Calculated properties

r²SCAN predicts that Tl2Ba2O5 (Ima2) has a volume of 18 Å3/atom. When Tl2Ba2O5 (Pnma) is measured, the volume is 18.17 Å³/atom (diffraction).

PBE gives Al3 Cu3 Si2 Ta4 (Pm, #6) a volume of 14 Å3/atom.

r²SCAN gives Cs2 H6 Na1 Y1 (Fm-3m, #225) a volume of 20 Å3/atom.

r²SCAN predicts that stannite-type Cu2HgGeTe4 has a volume of 29 Å3/atom.

PBE gives B1 Mg1 O4 Sc1 (C2/m, #12) a volume of 10 Å3/atom.

r²SCAN gives Cd1 Sn1 Sr1 (P-62m, #189) a volume of 29 Å3/atom.

r²SCAN predicts that NaBa2Ag3S4 (P-4m2) has a volume of 23 Å3/atom.

r²SCAN predicts that Ca1 N2 Si1 (P212121, #19) has a volume of 12 Å3/atom. In experiments on Ca1 N2 Si1 (Pbca), the volume is 12.11 Å³/atom (150 K, diffraction).

r2SCAN+rVV10 gives Cl6 Sn2 Zn1 (P2/c, #13) a volume of 28 Å3/atom.

PBE predicts that Cs5 Gd1 Se3 Te1 (Pmn21, #31) has a volume of 54 Å3/atom.

r2SCAN+U gives Ag1 Cl6 Co2 (C2/m, #12) a volume of 23 Å3/atom.

r2SCAN+rVV10 gives RbAlSb2 (P-421m) a volume of 39 Å3/atom.